Computed values

GGA-PBE gives lanthanum niobium oxide (LaNbO4) (Cmmm) a cell volume per atom of 15.0 A^3/atom. When LaNbO4 (C2/c) is measured, the volume is 13.85 Å³/atom (diffraction).

GGA-PBEsol predicts that intermetallic AuCu3Sn4 (P2/m) ([100] axis strained uniaxially by +3%) has an a-axis lattice constant of 5.290 angstrom, a b-axis length of 4.183 angstrom, a cell parameter along the c axis of 7.104 angstrom, a theoretical density of 9.110 g cm⁻³, a mean nearest-neighbour (NN) spacing of 2.654 angstrom and a minimum first-shell distance around Au of 2.645 angstrom.

rSCAN gives Mo1 S2 Se2 Ta1 (P-6m2) (remark: doubtful: it includes the strain energy of another functional's geometry) a formation energy from the elements of -0.89 eV per atom.

GGA-PBEsol gives double perovskite Ba2ScNbO6 (Fm-3m) (+0.8% biaxial strain in the (001) plane) a theoretical density of 6.077 g cm⁻³, a mean nearest-neighbour (NN) spacing of 2.186 angstrom, a minimum first-shell distance around Sc of 2.091 angstrom, a d_max from Sc to its first coordination shell of 2.126 angstrom and a lattice strain Δd/d0 of the (001) planes of -0.463 %.